{"compound": "rock-salt AsLa", "experiment": "volume = 28.72 Å³/atom (diffraction)", "method": "DFT (PBE)", "volume [Å³ per atom]": 29.7}
{"compound": "ordered Zr0.5Hf0.5Si", "space_group": "Pm", "method": "MACE-MPA-0 (machine-learned potential)", "volume [Å³ per atom]": 17.3}
{"compound": "Al2LaLuO6", "space_group": "I-42m", "system": "+2% biaxial strain in the (001) plane", "method": "r2SCAN meta-GGA", "volume [Å³ per atom]": 10.7}
{"compound": "hexagonal-diamond Ge", "space_group": "P63/mmc", "experiment": "Ge (Fd-3m): volume = 22.64 Å³/atom (298 K, diffraction)", "method": "Tersoff (force field)", "volume [Å³ per atom]": 22.6}
{"compound": "Al2GaO6Sc", "space_group": "Cm", "method": "DFT (PBEsol)", "volume [Å³ per atom]": 10.7}
{"compound": "ordered Sc0.25In0.5Al0.25N", "space_group": "P4mm", "method": "MACE-MPA-0 (machine-learned potential)", "volume [Å³ per atom]": 11.7}
{"compound": "FO2Ta", "space_group": "P42/mmc", "system": "+1.5% biaxial strain in the (001) plane", "method": "PET-OMat-S (machine-learned potential)", "volume [Å³ per atom]": 15.8}
{"compound": "Bi2CrO6", "space_group": "I-42m", "method": "MACE-MPA-0 (machine-learned potential)", "volume [Å³ per atom]": 15.4}
{"compound": "HfN4VZr2", "space_group": "Pmm2", "system": "+2.4% uniaxial strain along [010]", "method": "DFT (PBE)", "volume [Å³ per atom]": 11.5}
{"compound": "CaF2O2Ti", "space_group": "R3m", "method": "DFT (PBEsol)", "volume [Å³ per atom]": 11.1}
{"compound": "AlMn", "space_group": "Pm-3m", "method": "DFT-LDA", "volume [Å³ per atom]": 12.0}
{"compound": "OSr", "space_group": "P63/mmc", "system": "started as wurtzite", "experiment": "OSr (Fm-3m): volume = 17.01 Å³/atom (diffraction)", "method": "rigid-ion Morse (force field)", "volume [Å³ per atom]": 21.0}
{"compound": "Al2BeCSi", "space_group": "P3m1", "system": "at 3 GPa", "method": "LAK", "volume [Å³ per atom]": 14.3}
{"compound": "BInN2", "space_group": "Cm", "method": "DFT (PBE)", "volume [Å³ per atom]": 10.4}
{"compound": "CNTa4", "space_group": "P312", "method": "PET-MAD-S 1.6 (machine-learned potential)", "volume [Å³ per atom]": 13.6}
{"compound": "AlAs3Ga2", "space_group": "Imm2", "system": "-2% biaxial strain in the (001) plane", "method": "SevenNet-l3i5 (machine-learned potential)", "volume [Å³ per atom]": 23.3}
{"compound": "AlGa2N3", "space_group": "Immm", "method": "CHGNet 0.3.0 (machine-learned potential)", "volume [Å³ per atom]": 9.4}
{"compound": "N5Nb2Ti2V", "space_group": "R3m", "method": "MACE-MPA-0 (machine-learned potential)", "volume [Å³ per atom]": 9.9}
{"compound": "cubic perovskite CsGeI3", "experiment": "CsGeI3 (R3m): volume = 42.79 Å³/atom (293 K, diffraction)", "method": "r2SCAN meta-GGA", "volume [Å³ per atom]": 42.4}
{"compound": "ordered In0.75Ga0.25P0.75As0.25", "space_group": "Pm", "method": "DFT (PBE)", "volume [Å³ per atom]": 25.8}
{"compound": "ordered Zr0.75Hf0.25O2", "space_group": "Amm2", "system": "-1% uniaxial strain along [100]", "method": "SevenNet-0 (machine-learned potential)", "volume [Å³ per atom]": 11.6}
{"compound": "α-quartz BeF2", "experiment": "volume = 11.21 Å³/atom (100 K, diffraction)", "method": "DFT (PBEsol)", "remark": "doubtful", "volume [Å³ per atom]": 11.5}
{"compound": "N4VZr3", "space_group": "Pm-3m", "method": "DFT (PBE)", "volume [Å³ per atom]": 11.5}
{"compound": "ordered BaZr0.5Ti0.5O3", "space_group": "Fm-3m", "method": "PET-OMAD-S (machine-learned potential)", "volume [Å³ per atom]": 13.5}